Simulation summary

Calculations on WNi<sub>5</sub>Al<sub>4</sub> (P4/mmm, tetragonal) (-3% biaxial strain in the (001) plane) with r2SCAN+SOC yield a theoretical energy gap of 0.00 eV.

With DD-r2SCANH, we obtain for MgY<sub>2</sub>HfO<sub>6</sub> (R3, rhombohedral) a theoretical energy gap of 7.50 eV.

Calculations on KNaAl<sub>2</sub>Ge<sub>2</sub> (P4mm, tetragonal) (at 4 GPa) with optB86b-vdW yield a theoretical energy gap of 0.00 eV.

With HSE06 hybrid DFT, we obtain for BaNiCu2 (R3m) (-1% biaxial strain in the (0001) plane) a theoretical energy gap of 0.00 eV.

Calculations on TaWMoCo<sub>5</sub> (Amm2, orthorhombic) with r2SCAN meta-GGA yield a theoretical energy gap of 0.00 eV.

Calculations on Ir<sub>7</sub>Hg (Fm-3m, cubic) (on the lattice of Ir7In) with HSE06 hybrid DFT yield a theoretical energy gap of 0.00 eV.

Calculations on Ga4Ge4Te3S (Pm) with HSE06+D3(BJ) yield a theoretical energy gap of 0.96 eV.

Calculations on downeyite (SeO<sub>2</sub>) (-1.2% uniaxial strain along [100]) with PBE0 yield a theoretical energy gap of 5.73 eV.

Calculations on MgLi<sub>2</sub>SiS<sub>2</sub>Se<sub>2</sub> (Fmm2, orthorhombic) with AK13 yield a theoretical energy gap of 3.79 eV.

With vdW-DF2, we obtain for RhCoPtAl (Pmmm, orthorhombic) (spins parallel) (remark: doubtful: it relaxed to a cell whose proportions differ from the given one's by over 8%) a theoretical energy gap of 0.00 eV.

With GGA-PBEsol, we obtain for C14 YOs<sub>2</sub> a theoretical energy gap of 0.00 eV. In experiments on it, the band gap is 0 eV (a metal, no gap).

With HISS, we obtain for AlB2-type MnB<sub>2</sub> a theoretical energy gap of 0.00 eV. In experiments on it, the band gap is 0 eV (a metal, no gap).

Calculations on La<sub>3</sub>Cu<sub>2</sub>Li<sub>4</sub> (C2/m, monoclinic) with HSE06 hybrid DFT yield a theoretical energy gap of 0.00 eV.

With GW (G₀W₀@HSE06), we obtain for β-acetonitrile (C<sub>2</sub>H<sub>3</sub>N) (at 2 GPa) a theoretical energy gap of 10.50 eV.

Calculations on USb2O6 (P-3m1) with MS0 yield a theoretical energy gap of 1.29 eV.

With r2SCAN+rVV10, we obtain for Au2CuSn4 (R-3m) a theoretical energy gap of 0.00 eV.